Computed values

Q: What does r²SCAN give for Ba4GaO (P21/m, no. 11)?
A: The bulk elastic modulus is 14 GPa.

Task: estimate the r²SCAN result for MnFeGa2 (I4/mmm, no. 139).
Answer: bulk elastic modulus 121 GPa

Q: What does r²SCAN give for Ag2HgGeSe2S2 (Pc, no. 7)?
A: The bulk elastic modulus is 52 GPa.

Task: estimate the r²SCAN result for ZnGeO3 (Pnma).
Answer: bulk elastic modulus 233 GPa

Task: estimate the r²SCAN result for GdGaF6 (R-3, no. 148).
Answer: bulk elastic modulus 11 GPa

Q: What does r2SCAN+rVV10 give for Gd2AgSi3 (Fddd, no. 70)?
A: The bulk elastic modulus is 100 GPa.

Task: estimate the r²SCAN result for TaNb4C4 (I4/m, no. 87).
Answer: bulk elastic modulus 262 GPa

Q: What does r²SCAN give for zinc rhodium oxide spinel?
A: The bulk elastic modulus is 201 GPa.

Q: What does r²SCAN give for CaV3O8 (P21/m, no. 11)?
A: The bulk elastic modulus is 81 GPa.

Q: What does r2SCAN+rVV10 give for Pr2Pt4Zn3 (Cmce, no. 64)?
A: The bulk elastic modulus is 134 GPa.

Task: estimate the r²SCAN result for HoRhSb (Pnma, no. 62).
Answer: bulk elastic modulus 124 GPa

Q: What does r²SCAN give for CdI2-type titanium ditelluride?
A: The bulk elastic modulus is 21 GPa.
In experiments on it, the bulk modulus is 28.6 GPa (1T, CdI2-type trigonal, powder, high-pressure synchrotron XRD).

Task: estimate the r²SCAN result for Li2SrTa2O7 (I4/mmm).
Answer: bulk elastic modulus 121 GPa

Q: What does r²SCAN give for Pt15VSe16 (Fmm2, no. 42)?
A: The bulk elastic modulus is 103 GPa.

Q: What does r²SCAN give for Ti2Nb2SiC3 (P63/mmc, no. 194)?
A: The bulk elastic modulus is 239 GPa.

Task: estimate the r2SCAN+rVV10 result for CdI2-type iridium ditelluride.
Answer: bulk elastic modulus 63 GPa
As measured, it has a bulk modulus of 126 GPa.

Q: What does r²SCAN give for Cu2MnTe3 (Pmmn, no. 59)?
A: The bulk elastic modulus is 21 GPa.

Task: estimate the r²SCAN result for LaAlGe (lanthanum aluminum germanide) (I41md, no. 109).
Answer: bulk elastic modulus 76 GPa

Task: estimate the GGA-PBEsol result for HoMgNi (P-62m, no. 189).
Answer: bulk elastic modulus 75 GPa

Q: What does r²SCAN give for SrMg2Au (Cmcm, no. 63)?
A: The bulk elastic modulus is 38 GPa.

Task: estimate the r²SCAN result for ScHf2N2 (Immm, no. 71).
Answer: bulk elastic modulus 178 GPa

Q: What does r²SCAN give for LaCuAl3 (I4mm, no. 107)?
A: The bulk elastic modulus is 86 GPa.

Task: estimate the r²SCAN result for SrCu4Ag (Cmmm, no. 65).
Answer: bulk elastic modulus 87 GPa

Q: What does r²SCAN give for Cu24NiSn4W3S32 (I-42m)?
A: The bulk elastic modulus is 80 GPa.

Q: What does r²SCAN give for YThMn4Ge4 (P4/mmm, no. 123)?
A: The bulk elastic modulus is 92 GPa.

Q: What does r²SCAN give for RuRh2 (I4/mmm, no. 139)?
A: The bulk elastic modulus is 298 GPa.

Task: estimate the r²SCAN result for La2AlGe (Amm2, no. 38).
Answer: bulk elastic modulus 56 GPa

Q: What does r²SCAN give for Zr8O3N2 (R-3m, no. 166)?
A: The bulk elastic modulus is 189 GPa.

Q: What does r²SCAN give for Cs8Hg7MnH8F48 (Cm, no. 8)?
A: The bulk elastic modulus is 17 GPa.

Q: What does r²SCAN give for SrMnSbF (P4/nmm, no. 129)?
A: The bulk elastic modulus is 50 GPa.

Task: estimate the r²SCAN result for Tl-1212 TlSr2YCu2O7.
Answer: bulk elastic modulus 131 GPa

Q: What does r²SCAN give for MnFe3Ni6 (P21/m, no. 11)?
A: The bulk elastic modulus is 191 GPa.